Simulation summary

Q: What does DFT (r2SCAN) give for LuPtP (P-6m2)?
A: The volume is 18 Å^3/atom.

Task: estimate the DFT (r2SCAN) result for Ti4NbN4 (C2/m).
Answer: volume 11 Å^3/atom

Q: What does DFT (r2SCAN) give for TiZr₂N₂ (C2/m, No. 12)?
A: The volume is 14 Å^3/atom.

Task: estimate the r2SCAN0 result for ZrBa₄O₆ (R-3c, No. 167).
Answer: volume 18 Å^3/atom

Task: estimate the r2SCAN+rVV10 result for Hf₃CS₃ (P2₁/m, No. 11).
Answer: volume 17 Å^3/atom

Task: estimate the r2SCAN+rVV10 result for ZrHf₂N₄ (Pnma, No. 62).
Answer: volume 12 Å^3/atom

Task: estimate the r2SCAN+rVV10 result for BeSe (P6₃/mmc, No. 194).
Answer: volume 15 Å^3/atom

Q: What does DFT (r2SCAN) give for FeMgGe (P4/nmm, No. 129)?
A: The volume is 16 Å^3/atom.

Q: What does DFT-PBEsol give for Pd4Au3 (Immm)?
A: The volume is 16 Å^3/atom.

Task: estimate the r2SCAN+rVV10 result for RhSbS (P2₁3, No. 198).
Answer: volume 18 Å^3/atom

Q: What does r2SCAN+rVV10 give for Al₂Te₃ (Cc, No. 9)?
A: The volume is 32 Å^3/atom.

Task: estimate the DFT (r2SCAN) result for stannite-type SnCdCu₂Se₄.
Answer: volume 25 Å^3/atom
When SnCdCu2Se4 (I-42m) is measured, the volume is 24.26 Å³/atom (diffraction).

Q: What does DFT (r2SCAN) give for GaCo₂Fe₈ (R3m, No. 160)?
A: The volume is 12 Å^3/atom.

Q: What does DFT (r2SCAN) give for PdBi₂O₄ (P4/ncc, No. 130)?
A: The volume is 16 Å^3/atom.
Measurements on it find a volume of 15.68 Å³/atom (diffraction).

Task: estimate the DFT (r2SCAN) result for ScHfNb2C4 (R3m).
Answer: volume 12 Å^3/atom

Task: estimate the DFT (r2SCAN) result for Cd₉Pd₂Sr (I4₁/amd, No. 141).
Answer: volume 22 Å^3/atom

Q: What does DFT (r2SCAN) give for Mg2CdTe3 (Cc)?
A: The volume is 34 Å^3/atom.

Task: estimate the DFT (r2SCAN) result for MnNi5As (P4/mmm).
Answer: volume 12 Å^3/atom

Q: What does hybrid DFT (HSE06) give for In₂Mg₃S₆ (R3, No. 146)?
A: The volume is 25 Å^3/atom.

Task: estimate the hybrid DFT (HSE06) result for Au₃Y₃Sb₄ (I-43d, No. 220).
Answer: volume 24 Å^3/atom
Measurements on it find a volume of 23.66 Å³/atom (diffraction).

Task: estimate the hybrid DFT (HSE06) result for CdGa4Sb4S (R3m).
Answer: volume 28 Å^3/atom

Task: estimate the DFT (r2SCAN) result for SnZn₂SiN₄ (Pc, No. 7).
Answer: volume 12 Å^3/atom

Q: What does r2SCAN+rVV10 give for TiK₂Si₃O₉ (R3, No. 146)?
A: The volume is 14 Å^3/atom.
In experiments on it, the volume is 14.32 Å³/atom (diffraction).

Q: What does r2SCAN+rVV10 give for Sc₅BiSe₄ (Immm, No. 71)?
A: The volume is 21 Å^3/atom.

Q: What does DFT (r2SCAN) give for Sn₃Sr₉N₂ (P-3m1, No. 164)?
A: The volume is 31 Å^3/atom.

Q: What does DFT-PBEsol give for Ti₂Sc₂O₇ (C2/m, No. 12)?
A: The volume is 13 Å^3/atom.

Task: estimate the DFT (r2SCAN) result for SmPdSb2 (P4/nmm).
Answer: volume 24 Å^3/atom

Q: What does r2SCAN+rVV10 give for AlCdCuS₃ (C222, No. 21)?
A: The volume is 20 Å^3/atom.

Task: estimate the DFT (r2SCAN) result for Ti₈C₂N₃ (C2/m, No. 12).
Answer: volume 12 Å^3/atom

Q: What does DFT (r2SCAN) give for Ta₂Ba₃O₈ (R-3m, No. 166)?
A: The volume is 17 Å^3/atom.

Task: estimate the DFT (r2SCAN) result for RuMo₄ (R-3m, No. 166).
Answer: volume 15 Å^3/atom

Task: estimate the DFT (r2SCAN) result for InCo₆Ti₅ (P-3m1, No. 164).
Answer: volume 14 Å^3/atom